DFT results

When Lu4Sb2BiAs (space group R-3m) (20% unlike-species pairs, R-3m ordering) is calculated with PET-OMAD-S (machine-learned potential) (remark: doubtful: it relaxed to a cell whose proportions differ from the given one's by over 8%), the E_f is -0.91 eV atom⁻¹.
When CoInCu4 (space group Pm) is calculated with PBEsol, the crystallographic density D_x is 9.307 g/cm3, the nearest-neighbor distance averaged over all atoms is 2.499 Å, the unit-cell parameter a is 4.391 Å, the lattice parameter b is 2.770 Å, the c is 6.306 Å and the conventional unit-cell parameter β is 95.48 degrees.
When a 2D slab of PbFI (uniaxial strain of +2% in the sheet plane, transverse to the shortest primitive vector) is calculated with LDA, the lowest zone-center optical phonon frequency (negative if imaginary) is 42.34 cm^-1.
When alpha-Ti (space group P63/mmc) (+2.25% shear strain between [0001] and [11-20]) is calculated with r²SCAN, the nearest-neighbor distance averaged over all atoms is 2.847 Å, the distance from titanium to the closest atom in its first coordination shell is 2.847 Å and the longest Ti–neighbour distance in the first coordination sphere is 2.935 Å.
We ran PBEsol on Al8N4P2SbAs (space group Cm) and found that its E_f is -0.67 eV atom⁻¹.
When Al6Ga2Rh (space group P-62m) is calculated with SCAN, the calculated electronic band gap is 0.00 eV.
Experimentally, SnTe (Fm-3m) has a formation enthalpy of -59.4 kJ/mol. When zinc-blende tin telluride is calculated with SCAN (remark: doubtful: it includes the strain energy of another functional's geometry), the E_f is 0.09 eV atom⁻¹.
We ran vdW-DF-cx on VHg (space group R-3m) (remark: not the ground state; doubtful: it includes the strain energy of another functional's geometry) and found that its E_f is 0.26 eV atom⁻¹.
We ran r²SCAN on GaZn2Co3 (space group P-3m1) and found that its crystallographic density D_x is 9.129 g/cm3, its nearest-neighbor distance averaged over all atoms is 2.447 Å, its unit-cell parameter a is 4.014 Å, its c is 4.919 Å and its Ga-site bond length averaged over the 8 nearest neighbours is 2.451 Å.
When Na2CdBr4 (space group Cmmm) (-2.25% uniaxial strain along [001]) is calculated with HSE06+BSE, the median energy of optical excitations is 7.335 eV.
Measurements on Sn4Pt (orthorhombic Sn4Pt, Ccce) find a = 6.418, b = 11.366, c = 6.384 Å (Ccce setting, diffraction refinement, on the paper's own axes). When Sn4Pt (space group Ccce) (under uniaxial strain of -0.5% in the [100] direction) is calculated with r²SCAN (remark: doubtful: the k-mesh, or the interpolation on it, may be too coarse), the unit-cell parameter a is 6.429 Å, the lattice parameter b is 11.48 Å and the c is 6.466 Å.
We ran PBEsol on GdBi2O4Cl (space group P4/mmm) (remark: without LO-TO splitting) and found that its highest phonon wavenumber at q = 0 (without LO–TO splitting) is 525 cm^-1.
We ran PET-OMAD-S (machine-learned potential) on Sr10N4SeS3 (space group P1) (-2% biaxial strain in the (010) plane) and found that its ΔE vs. the undeformed cell is 6.349 meV per atom and its average of the two in-plane principal stresses (tension taken as positive) is -2.139 GPa.
When AgMn2Hf3 (space group P4/mmm) is calculated with SG4, the average DOS within approximately ±0.2 eV of the Fermi level is 0.815 states/eV per atom.
We ran HSE06 on Bi2CaO6 (space group P-31m) ((10-10) biaxial strain, ε = -0.5%) and found that its c is 5.021 Å, its crystallographic density D_x is 6.970 g/cm3, its nearest-neighbor distance averaged over all atoms is 2.129 Å, its distance from bismuth to the closest atom in its first coordination shell is 2.092 Å, its longest Bi–neighbour distance in the first coordination sphere is 2.099 Å and its lattice strain Δd/d_0 of the (10-10) planes is 0.386 %.
We ran PBEsol on rock-salt zinc polonide and found that its longitudinal wave velocity of the polycrystalline aggregate is 3.019 km s⁻¹, its speed of sound (shear waves, polycrystal) is 1.460 km s⁻¹ and its Debye temperature from elastic constants is 167.3 K.
We ran r2SCAN+SOC on La2Zn5Sn3 (space group P-4m2) and found that its average DOS within approximately ±0.2 eV of the Fermi level is 0.219 states/eV per atom.
We ran HSE06 on Sn2Fe2Ag4Se7S (space group Pm) and found that its calculated lowest direct bandgap is 1.163 eV and its maximum site-projected spin moment is 3.511 Bohr magnetons.
When phosphorus (space group Pa-3) (at a pressure of 3 GPa) is calculated with MS1 (remark: doubtful), the average DOS within approximately ±0.4 eV of the Fermi level is 0.318 states/eV per atom.
When Cu4Cd3GeBi4 (space group P-43m) is calculated with LDA, the average DOS within approximately ±0.4 eV of the Fermi level is 0.324 states/eV per atom.
When Zn3Au5PdMg3 (space group Imm2) is calculated with r2SCAN+SOC, the calculated electronic band gap is 0.00 eV.
When Sr2Ba2SiGe (space group Imma) is calculated with r²SCAN (remark: doubtful: it includes the strain energy of another functional's geometry), the E_f is -0.38 eV atom⁻¹.
We ran PET-OMat-S (machine-learned potential) on VRe8 (space group I4/mmm) and found that its volume per atom is 15.0 Å3/atom.
When NiTaB (space group Cmcm) (at a pressure of 4 GPa) is calculated with BEEF-vdW, the average DOS within approximately ±0.2 eV of the Fermi level is 0.351 states/eV per atom.
We ran PBEsol on TiHf3C2S2 (space group P-3m1) (5% unlike-species pairs, P-3m1 ordering) and found that its volume per atom is 14.0 Å3/atom.
When GeCrF6 (space group R-3) is calculated with PBEsol, the magnetic moment per atom is 0.50 μB per atom.
We ran LDA on TiN (space group P-6m2) and found that its magnetic moment per atom is 0.00 μB per atom.
We ran optB88-vdW on ordered Ge0.875Sn0.125 (space group P-43m) (remark: doubtful: it includes the strain energy of another functional's geometry) and found that its E_f is 0.03 eV atom⁻¹.
When C6H5FN2S2 (space group P2_1/c) is calculated with r2SCAN+D3(BJ) (remark: doubtful), the harmonic average of the effective mass of holes over crystal directions is 3.504 m0.
Experimentally, unstrained SiC (6H, P63mc) has a hole mass of 1 m_e (single overall value). We ran PBEsol on 8H-SiC (space group P63mc) (-2.4% biaxial strain in the (11-20) plane) and found that its harmonic average of the effective mass of holes over crystal directions is 0.584 m0, its ΔE vs. the undeformed cell is 21.97 meV per atom and its average of the two in-plane principal stresses (tension taken as positive) is -13.72 GPa.
When CaRbSbBr6 (space group P-31c) is calculated with evGW0@r2SCAN, the calculated electronic band gap is 5.35 eV.
When Ga4Zn2Rh8MgLi (space group I4/mmm) is calculated with r²SCAN, the E_f is -0.65 eV atom⁻¹.